Calculated properties

1. lithium metatantalate in Cmcm, -3% (100) biaxial strain: DFT-HSE06 calculated band gap 5.4 eV; vs experiment: unstrained LiTaO3 (R3c): band gap = 4.7 eV
2. SiH in P-3m1, -1% biaxial strain in the (0001) plane: rev-vdW-DF2 calculated band gap 2.0 eV
3. lead hafnium tin oxide Pb2HfSnO6 in P4/mmm: DFT (LDA) calculated band gap 2.2 eV
4. cubic potassium hexachlorostannate(IV) in Fm-3m, +1.5% (001) biaxial strain: DFT-HSE06 calculated band gap 3.8 eV
5. MnFe2 intermetallic in P-3m1, -3% (0001) biaxial strain: DFT-r2SCAN calculated band gap 0.0 eV
6. Ag3NbS4 in P-43m: GW (G₀W₀@PBE) calculated band gap 2.6 eV
7. Bi2SeTe2, 2D sheet: DFT-r2SCAN calculated band gap 1.2 eV
8. ThCr2Si2-type Pd2Sb2Sr, +0.75% (001) biaxial strain: DFT-PBE calculated band gap 0.0 eV; vs experiment: unstrained Pd2Sb2Sr (ThCr2Si2 type, I4/mmm): band gap = 0 eV (a metal, no gap)
9. manganese ruthenium platinum arsenide Mn2RuPtAs2 in Pmn2_1, lattice parameters set to Mn2RuPtP2 values: optB88-vdW calculated band gap 0.0 eV
10. elemental selenium in Pm-3m, +1.2% (001) biaxial strain: DFT (LDA) calculated band gap 0.0 eV; vs experiment: unstrained Se (hexagonal selenium, P3121): band gap = 1.8 eV (quoted experimental value)
11. Sb2Te3, sheet: revPBE calculated band gap 0.7 eV
12. AlAsInSb in Pmm2, -0.5% (001) biaxial strain: DFT-PBE (remark: doubtful: the gap is so narrow that the bands may be crossed or inverted) calculated band gap 0.1 eV
13. AsBi3SeTe5 in Cm: HSE06@PBE calculated band gap 0.9 eV
14. CsNSe in Amm2: HSE03 calculated band gap 0.0 eV
15. cubic GeTe in Fm-3m: DFT-PBEsol calculated band gap 0.2 eV; vs experiment: GeTe (amorphous): optical gap = 0.7 eV (298 K, Tauc gap)
16. bromine(III) fluoride in Cmc2_1, +2% [001] uniaxial strain: DFT-r2SCAN calculated band gap 2.7 eV
17. Ag2S in Cmcm, -2.4% biaxial strain in the (001) plane: DFT-PBEsol calculated band gap 1.1 eV; vs experiment: unstrained Ag2S (α): band gap = 0.9 eV (bulk, approximate)
18. GeSe4Sn in P-3m1: optB86b-vdW calculated band gap 0.0 eV
19. barium tin oxide BaSnO2 in P4mm, -0.75% (001) biaxial strain: DFT-PBE calculated band gap 1.1 eV
20. wurtzite germanium carbide: DFT-HSE06 calculated band gap 3.3 eV
21. tin lead silicide SnPbSi6 in R3m, -0.5% (0001) biaxial strain: DFT-PBE calculated band gap 0.0 eV
22. β-trisilicon tetranitride, pressurized to 2.5 GPa: HSE06@PBE calculated band gap 5.8 eV; vs experiment: Si3N4 (amorphous) at ambient pressure: band gap = 5.0 eV (298 K)
23. strontium aluminum niobate in P4/mmm: TPSS calculated band gap 0.6 eV
24. hafnium platinum selenide HfPtSe4 in P2/m, +1.5% [001] uniaxial strain: HSE03 calculated band gap 0.4 eV
25. Ge5N8Si in Pm: DFT-HSE06 calculated band gap 3.7 eV
26. copper bismuth telluride CuBiTe2 in R-3m: WC calculated band gap 0.0 eV
27. Hg2SSe in Cm, +0.8% (010) biaxial strain: PBE+D3(BJ) calculated band gap 0.0 eV
28. Pt2Ni2SiGe3 in Pm, +1% uniaxial strain along [001], other dimensions held: RPBE calculated band gap 0.0 eV
29. cadmium rhodium oxide CdRh2O4 in Fd-3m: DFT-r2SCAN calculated band gap 1.2 eV
30. niobium vanadium nitride NbVN2 in P-6m2: DFT-r2SCAN calculated band gap 0.0 eV
31. Cd4HgTe5 in Imm2: HSE06@PBE calculated band gap 1.1 eV; vs experiment: Cd4HgTe5 (alloy, F-43m): band gap = 1.05 eV (300 K, optical transmission)
32. GeO4Sn in Cmmm, +3% [001] uniaxial strain: GW (G₀W₀@PBE) calculated band gap 1.9 eV